DFT results

BaCrF6 [C2/m, #12] | r2SCAN+U | atomic volume 13.9 Å³ per atom; vs observed: BaCrF6 (R-3m): volume 13.83 Å³/atom (diffraction)